First-principles data

Crystal, Space group, Case, Method, Remark, Result, expt.
Ni2CuIn3, Cmmm, -, DFT (r2SCAN), -, intrinsic resistivity at 300 K 7.4 micro-ohm cm, -
tetragonal indium gallium nitride (InGaN2), P-4m2, -, PBE0, doubtful: it includes the strain energy of another functional's geometry, enthalpy of mixing ΔH_mix from the F-43m end members GaN and InN 51.61 meV per atom, -
monoclinic indium gallium selenide (In2GaSe3), C2/m, -, r2SCAN+D3(BJ), -, directional harmonic mean hole mass ⟨1/m_h*⟩⁻¹ 0.439 m_0; maximum zone-centre phonon frequency ω_max of the modelled cell 267.1 1/cm; enthalpy of mixing ΔH_mix from the C2/m end members GaSe and InSe 5.395 meV per atom, -
Cd4SSeTe2, R3m, +1% biaxial strain in the (0001) plane, PET-MAD-S 1.6 (machine-learned potential), without LO-TO splitting, ω_max(Γ) 263 1/cm, -
hexagonal BaBr2, -, -, TM, -, cell volume per atom 33.2 Å^3/atom, BaBr2 (Pnma): volume 33.90 Å³/atom (diffraction)
tetragonal Sr2Sc2Si2O, I4/mmm, -, DFT (r2SCAN), -, min. optical phonon freq. at Γ (imag. as negative) 105.8 1/cm, -
tetragonal Cs2TiBr4Cl2, I4/mmm, -, r2SCAN+rVV10, doubtful, electron band mass 1.94 m_0, -
cubic SnO2, Pa-3, +1% uniaxial strain along [111], PET-MAD-S 1.6 (machine-learned potential), -, E(ε) − E(0) 1.048 meV per atom; uniaxial tensile stress (negative in compression) 3.074 GPa, -
trigonal indium gallium aluminum nitride (InGaAl4N6), P3m1, -, DFT (r2SCAN), doubtful, lattice contribution to the c-axis thermal conductivity at 300 K 38.43 W/m·K, -
tetragonal YIn2Al intermetallic, P4/mmm, -, DFT (r2SCAN), -, cell volume per atom 22.8 Å^3/atom, -
CaC2-II, -, -, DFT (r2SCAN), -, elastic Debye temperature θ_D 384.9 K, -
tetragonal Rb2CaCl2I2, I4/mmm, -, DFT-PBEsol, -, calculated direct band gap 4.104 eV, -